Computed values

According to PBEsol, CaSn3Se4 in Pm-3m has a theoretical E_gap of 0.00 eV. According to r²SCAN, the (110) surface of Mn2CoSb in F-43m (6.3 Å film) has a theoretical E_gap of 0.00 eV. At the PBEsol level, a (010) slab of Ba3In4Ge2 in C2/m (4.8 Å thin film) shows a theoretical E_gap of 0.00 eV. According to HSE12, a (001) slab of MgCd4O5 in I4/m (9.2 Å thin film) has a theoretical E_gap of 2.02 eV. According to HISS, a (100) slab of BaSr3Sb2O in I4mm (9.9 Å thin film) has a theoretical E_gap of 0.73 eV. At the HSE06 level, a (10-10) slab of PdNi3 in R-3m (4.4 Å thin film) shows a theoretical E_gap of 0.00 eV. At the PBEsol level, TiW3 in R-3m shows a theoretical E_gap of 0.00 eV. At the LDA level, Zn2SnGeW2O12 in P-3 shows a theoretical E_gap of 2.34 eV. At the HSE06 level, L-Mg2NF shows a theoretical E_gap of 3.62 eV. According to r2SCAN+rVV10, NaNiO6I in P312 has a theoretical E_gap of 1.80 eV. According to HSE06, KAsF6 in C2/m has a theoretical E_gap of 8.30 eV. At the HSE06 level, the (100) surface of Al3PAs2 in Cmc21 (11.9 Å film) shows a theoretical E_gap of 2.39 eV. According to BEEF-vdW, ZrTi5Pt4Ni2 in Pm has a theoretical E_gap of 0.00 eV. According to PBEsol, the (11-20) surface of PtBi2Se in R-3m (4.0 Å film) has a theoretical E_gap of 0.00 eV. According to HSE06, CuAlGe in F-43m has a theoretical E_gap of 0.00 eV. According to HSEsol, a (110) film of ScCuSe2 (about 11 Å thick (on the ordered crystal's own axes), with S for the outermost Se) has a theoretical E_gap of 1.82 eV. According to HSEsol, Ti3GeC in Cmcm has a theoretical E_gap of 0.00 eV. According to HSE06, a (11-20)-oriented slab of KZnP (thickness: approx. 10 Å, indexing: ordered cell) has a theoretical E_gap of 1.80 eV. According to MS-PBEl, BaIr2As2 in I4/mmm has a theoretical E_gap of 0.00 eV. According to HSE06, the (110) surface of CrPt5 in P4/mmm (7.7 Å film) has a theoretical E_gap of 0.00 eV. According to HSEsol, a (11-20)-oriented slab of SrHgO2 (thickness ~12 Å, Mg replacing the outermost Hg atoms) has a theoretical E_gap of 3.47 eV. At the HSE06 level, InAl4N5 in I-4 shows a theoretical E_gap of 4.16 eV. Experimentally, Al0.8In0.2N (alloy, P63mc) has a band gap of 4.44 eV (film, in the basal plane, 300 K, spectroscopic ellipsometry). According to HSE06+D3, TlCl3 in C2/m has a theoretical E_gap of 3.50 eV. At the HSEsol level, a (110) slab of Ca2CdAs2 in Cmc21 (12.4 Å thin film) shows a theoretical E_gap of 1.23 eV. When bulk Ca2CdAs2 (Cmc21) is measured, the band gap is 1.0 eV (UV/vis absorption). At the PBEsol level, Sc4Rh2Ga in R-3m shows a theoretical E_gap of 0.00 eV. According to HSE06, V3CrMoAl in I4/mmm has a theoretical E_gap of 0.00 eV. According to HSE06+D3, an ultrathin sheet of Hf2Pt2S3Se5 in Cm (2-layer) has a theoretical E_gap of 1.23 eV. According to HSE06, a (110)-oriented slab of WIr2Al (thickness t ≈ 10 Å) has a theoretical E_gap of 0.00 eV. At the HSE06 level, a (001) slab of beta-CsBiS2 (7.2 Å thin film) shows a theoretical E_gap of 2.70 eV. Experimentally, bulk CsBiS2 (β, CsSbS2 type, P21/c) has a band gap of 1.43 eV. According to HSE06+D3(BJ), Hf4S7Se in Cm has a theoretical E_gap of 1.74 eV. At the HSE12s+SOC level, the (100) surface of LuCuO3 in Pnma (9.1 Å film) shows a theoretical E_gap of 2.10 eV. At the HISS level, WCrB in Immm shows a theoretical E_gap of 0.00 eV.